Crystal & Symmetry & Case & Theory & Remark & Result & experimental value \\
\hline
SrKCO$_{3}$F & P$\bar{6}$m2 & ε$_{biax}$ = +2% in the (0001) plane, all other strains zero & GGA-PBE & - & electron band mass 0.61 m_e & - \\
ordered Nb$_{0.25}$Ta$_{0.75}$O$_{2}$ & Cm & - & GGA-PBEsol & - & average distance from the Ta site to the atoms in its nearest-neighbour shell 2.030 angstrom & - \\
ZnMg$_{2}$O$_{3}$ & I4/mmm & +1.6% strain applied along the [100] axis & rigid-ion Morse (force field) & - & lowest optical-branch frequency at the BZ center (negative for an imaginary mode) 161.6 1/cm & - \\
cadmium tin arsenide (CdSnAs$_{2}$) & R$\bar{3}$m & - & MACE-MPA-0 (machine-learned potential) & - & G$_{H}$ 24.27 GPa; Hill-averaged Young's modulus 64.29 GPa; total-energy difference E − E_I$\bar{4}$2d 136.2 meV atom⁻¹; isotropic Poisson ratio (VRH) 0.324; aggregate compressional wave velocity V$_{P}$ 3.702 km/s; transverse elastic wave velocity in the polycrystal 1.888 km/s & CdSnAs2 (I-42d): Young's modulus = 75 GPa, transverse speed of sound = 2.06 km/s \\
Hf2ZrGeO8 & P2/m & -0.5% biaxial strain in the (001) plane & HSE06@PBE & - & calculated minimum direct band gap 4.437 eV & - \\
rock-salt calcium sulphide & Fm$\bar{3}$m & ε$_{biax}$ = +1.5% in the (001) plane, all other strains zero & GGA-PBE & without LO-TO splitting & top zone-centre optical mode 218 1/cm & unstrained CaS (Fm-3m): highest zone-centre phonon = 229 cm⁻¹ (single crystal, infrared reflection) \\
NiLi$_{2}$H$_{4}$ & I4/mmm & - & MACE-MPA-0+D3(BJ) (machine-learned potential) & without LO-TO splitting & top zone-centre optical mode 1908 1/cm & - \\
Bi$_{2}$Te & P4/nmm & - & DFT-LDA & - & density of states N(E) averaged over approximately E$_{F}$ ± 0.2 eV 0.604 states/eV per atom & - \\
ordered Hg$_{0.5}$Mg$_{0.5}$Se & P6$_{3}$mc & - & GGA-PBE & doubtful: it includes the strain energy of another functional's geometry & total-energy difference E − E_P3m1 10.09 meV atom⁻¹ & - \\
Ta$_{2}$Ba$_{2}$O$_{7}$ & Imma & biaxially strained by +2.25% in the (010) plane & PET-MAD-S 1.6 (machine-learned potential) & - & volume per atom 15.2 Å3/atom & - \\
ordered GaP$_{0.5}$As$_{0.5}$ & P3m1 & strained +4.5% in shear between [11$\bar{2}$0] and [1$\bar{1}$00] & HSE06@PBE & - & calculated minimum direct band gap 1.416 eV & GaP0.5As0.5 (alloy, F-43m): smallest direct gap = 2.04 eV (polycrystal, 1e+17 carriers per cm³, 300 K, electroreflectance) \\
wurtzite gallium(III) arsenide & P6$_{3}$mc & - & r²SCAN & - & G$_{H}$ 47.14 GPa; Hill-averaged Young's modulus 116.1 GPa; E − E$_{ZB}$ 11.38 meV atom⁻¹; isotropic Poisson ratio (VRH) 0.231; H$_{V}$ (empirical estimate) 7.118 GPa & GaAs (F-43m): shear modulus = 46.6 GPa, Young's modulus = 117 GPa, Poisson's ratio = 0.25, Knoop hardness = 7.35 GPa (Knoop microindentation) \\
SrCaNCl & R3m & +3.6% biaxial strain in the (0001) plane & GGA-PBE & - & lowest optical-branch frequency at the BZ center (negative for an imaginary mode) 99.71 1/cm; direction-averaged optical dielectric constant 4.658 & - \\
MnVZrSc & Pmmm & - & GGA-PBEsol & not the ground state & net magnetic moment μ 1.02 μB per atom & - \\
InBNP & R3m & - & PBE+D3(BJ) & - & volume per atom 13.9 Å3/atom & - \\
Al$_{5}$GaP$_{3}$Sb$_{3}$ & Cm & +2% strain applied along the [010] axis & DFT-LDA & - & volume per atom 24.4 Å3/atom & - \\
ordered Hg$_{0.25}$Zn$_{0.75}$S$_{0.5}$Se$_{0.5}$ & Cm & +0.75% strain applied along the [100] axis & Stillinger-Weber (force field) & - & volume per atom 22.6 Å3/atom & - \\
NbTiO$_{4}$ & Cmmm & - & DFT-LDA & - & density of states N(E) averaged over approximately E$_{F}$ ± 0.2 eV 0.595 states/eV per atom & - \\
NaCl-type barium monoxide & - & under 4 GPa & PET-MAD-S 1.6+D3(BJ) (machine-learned potential) & without LO-TO splitting & top zone-centre optical mode 145 1/cm & BaO (Fm-3m) at ambient pressure: highest zone-centre phonon = 146 cm⁻¹ (infrared TO mode) \\
Ni$_{2}$V$_{3}$NbB & Fd$\bar{3}$m & - & GGA-PBE & - & volume per atom 12.8 Å3/atom & - \\
TaHfCN & P3m1 & - & DFT-LDA & - & volume per atom 11.3 Å3/atom & - \\
Li2CdSiO4 & C2221 & +1.5% uniaxial strain along [001] & MACE-MPA-0 (machine-learned potential) & - & volume per atom 12.3 Å3/atom & unstrained Li2CdSiO4 (Pnma): volume = 11.11 Å³/atom (diffraction) \\
ordered Zr$_{0.5}$Ti$_{0.5}$O$_{2}$ & Cmmm & biaxially strained by +1% in the (001) plane & PBEsol+U & - & calculated minimum direct band gap 2.565 eV & unstrained Zr0.5Ti0.5O2 (alloy, Pbcn): band gap = 3.65 eV (diffuse reflectance at room temperature) \\
SrSnSe2Te & - & sheet & rev-vdW-DF2 & - & mean NN distance 2.910 angstrom; out-of-plane distance between the outermost atoms 7.449 angstrom; lattice constant a 4.203 angstrom; mean bond length between the Sr site and its 3 nearest neighbours 2.914 angstrom & - \\